L21 MgNi2Sb: theory against experiment

Lattice constant a: measured: 6.05 Å (L2_1); 6.06 Å (Cu2AlMn type (L21)) | calculated: PBEsol 6.097 Å; r2SCAN 6.111 Å
Volume: measured: 13.84 Å³/atom (diffraction) | calculated: PBE 14.79 Å³/atom; PET-MAD-S 1.6 (machine-learned potential) 14.27 Å³/atom; SCAN 13.99 Å³/atom; TM 13.99 Å³/atom; PBEsol 14.14 Å³/atom; HSE06 14.21 Å³/atom; OFR2 14.12 Å³/atom; optB88-vdW 14.77 Å³/atom; LDA 13.76 Å³/atom; r2SCAN+rVV10 14.11 Å³/atom; r2SCAN 14.26 Å³/atom; MACE-MPA-0 (machine-learned potential) 14.88 Å³/atom; BEEF-vdW 14.95 Å³/atom; WC 14.07 Å³/atom